[PBEsol+DMFT] delta′-NbN (P63/mmc), at 1.5 GPa: largest long-lived d-shell local moment in the paramagnetic state = 0.095 μB, maximum instantaneous local moment of a d shell = 1.590 μB, quasiparticle mass enhancement = 1.102
[r²SCAN] minium (red lead), -2% biaxial strain in the (100) plane: cell volume per atom = 18.6 Å3/atom [observed: unstrained Pb3O4 (P42/mbc): volume 18.20 Å³/atom (293 K, diffraction)]
[PET-OMAD-S (machine-learned potential)] chalcopyrite CuBS2, -0.8% biaxial strain in the (100) plane: strain energy per atom = 0.937 meV/atom, mean biaxial stress (tension positive) = -1.380 GPa
[AM05] Nb5VRhNi (Pmm2) (remark: doubtful: it includes the strain energy of another functional's geometry): ΔH_f = -0.14 eV/atom
[WC] Ti6Ge2Pt (P-62m): density of states within about 0.2 eV of the Fermi energy = 0.950 states/eV per atom
[MS0] Li3AcAs2 (P-3m1): ΔH_f = -1.05 eV/atom
[TM] Y2SnC (P6_3/mmc), -1.2% uniaxial strain along [11-20]: calculated band gap = 0.00 eV
[GGA-PBEsol] LiVTe2 (P-6m2): calculated band gap = 0.00 eV
[rSCAN] Ti3Cu (Pm-3m): calculated band gap = 0.00 eV
[HSE06] Mn6GaGe (P4/mmm), +1% biaxial strain in the (100) plane: density of states within about 0.2 eV of the Fermi energy = 0.345 states/eV per atom, spin polarisation near the Fermi level = 17.21 %, maximum spin magnetic moment on a single atom = 4.542 μB
[r2SCAN+D3(BJ)] CaSbTe2F (P4/nmm): cell volume per atom = 26.5 Å3/atom
[PET-MAD-S 1.6 (machine-learned potential)] HfTaV2C4 (C2/m), +4.5% uniaxial strain along [100], other dimensions held: strain energy per atom = 23.89 meV/atom, uniaxial tensile stress (negative in compression) = 16.06 GPa